Calculated properties

Task: estimate the HSE06@PBE result for zinc blende ZnS [F4̄3m, #216].
Answer: calculated max. energy gap near E_F 3.310 eV and calculated energy gap between occupied and unoccupied states 3.310 eV
In the lab, it shows a band gap of 3.68 eV (cubic, 298 K).

Task: estimate the HSE06@PBE result for the neutral Te vacancy (V_Te) in rhombohedral Li₂O₆TeZr [R3, #146] (cell size N_atoms = 40).
Answer: calculated max. energy gap near E_F 1.644 eV, calculated energy gap between occupied and unoccupied states 1.566 eV, total spin magnetic moment of the cell 6 Bohr magnetons and largest atomic spin magnetic moment 0.494 Bohr magnetons
When undoped Li2O6TeZr (R3) is measured, the band gap is 4.08 eV.

Q: What does DFT (PBEsol) give for a (110) thin film of InPd (roughly 14 angstroms thick)?
A: The density of electronic states g(E) within roughly 0.2 eV on either side of the Fermi level is 0.416 states/eV per atom.

Q: What does PW91 give for the (112̄0) face of trigonal lutetium fluoride [P3̄m1, #164] (3.9 Å thin film)?
A: The VBM depth below vacuum is 9.1 eV.

Task: estimate the DFT (PBEsol) result for rhombohedral ordered In₀.₅Al₀.₅As₀.₅Sb₀.₅ [R3m, #160].
Answer: mean atomic volume 29 Å³/atom

Task: estimate the PET-OMat-S (machine-learned potential) result for a neutral Pt interstitial (Ptᵢ) in orthorhombic Co₂PtSi₆ [Immm, #71] (36 atoms per supercell, pure elements as reference).
Answer: E_f 0.2 eV

Task: estimate the DFT (PBEsol) result for a neutral Ge-on-Sn antisite defect (Ge_Sn) in trigonal ordered Ge₀.₈₇₅Sn₀.₁₂₅ [P3m1, #156] (Sn-rich chemical potentials, 32 atoms per supercell, biaxial ε_∥ = +3% in (0001)).
Answer: E_f -0.1 eV

Task: estimate the DFT (PBE) result for orthorhombic MoO₉W₂ [Cmmm, #65].
Answer: E_form -2.0 eV per atom

Q: What does DFT (PBE) give for In2S3 [R-3c]?
A: The bulk elastic modulus is 71 GPa.
Experimentally, In2S3 (I41/amd) has a bulk modulus of 57 GPa (powder, 300 K, synchrotron X-ray diffraction in a diamond anvil cell).

Q: What does PET-OMat-S (machine-learned potential) give for the neutral H interstitial (Hᵢ) in cubic Cu₄MgSn [F4̄3m, #216] (24 atoms per supercell, pure elements as reference)?
A: The E_f is 0.6 eV.

Q: What does DFT (PBEsol) give for β-lithium phosphate?
A: The calculated max. energy gap near E_F is 5.758 eV and the calculated energy gap between occupied and unoccupied states is 5.758 eV.
When Li3PO4 (γ, Pnma) is measured, the band gap is 8.0 eV (single crystal).

Q: What does MACE-MPA-0 (machine-learned potential) give for the (010) face of orthorhombic Cu₂MgO₃ [Pmmn, #59] (9.5 Å thin film)?
A: The surface formation energy is 1.1 J/m2.